| Compound | Symmetry | System | Functional | Calculated smallest direct gap [eV] | measured |
|---|---|---|---|---|---|
| lithium niobate | C2/c, #15 | (001) facet, t<sub>film</sub> = 14.7 Å | DFT (r2SCAN) | 3.187 | bulk LiNbO3 (R3c): smallest direct gap 3.9 eV (single crystal, 298 K, direct transition) |
| GeC<sub>5</sub> | P3m1, #156 | (11-20) facet, t<sub>film</sub> = 8.3 Å | rev-vdW-DF2 | 0.818 | - |
| Sb6Se2Te7 | C2/m | sheet, 2 layers | hybrid DFT (HSE06) | 0.753 | - |
| germanium phosphide | C2/m, #12 | two-dimensional crystal, 1L | PBE0@PBE | 3.129 | bulk GeP (C2/m): band gap 0.9 eV |
| boron phosphide | Fmm2, #42 | two-dimensional crystal, 2-layer stack | DFT (LDA) | 0.609 | BP (F-43m): smallest direct gap 4.25 eV (film, photo- and electroreflectance) |
| SrHfCO | R3m | (11-20) surface, 5.2 Å film | HSE06@PBE | 1.104 | - |
| WMoS4 | C2/m | sheet, 1 layer | r2SCAN+rVV10 | 1.923 | bulk Mo0.5W0.5S2 (alloy, P63/mmc): smallest direct gap 1.86 eV (300 K, A exciton transition energy, exciton binding not added) |
| wurtzite indium antimonide | P6<sub>3</sub>mc, #186 | (11-20) facet, t<sub>film</sub> = 9.4 Å | DFT (LDA) | 0.930 | bulk InSb (sphalerite, F-43m): band gap 0.18 eV (at Γ) |
| HfSiTe4 | Cmc21 | - | hybrid DFT (HSE06) | 1.107 | - |
| HfSn<sub>2</sub>Se<sub>6</sub> | C2/m, #12 | - | r2SCAN+rVV10 | 0.773 | - |
| Sn2S3Se | Pm | sheet, 1 layer | PBEsol+D3(BJ) | 1.141 | - |
| alpha-cristobalite SiO2 | P41212 | - | DFT-PBE | 5.736 | SiO2 (P42/mnm): optical gap 8.75 eV (single crystal, 290 K, optical absorption threshold) |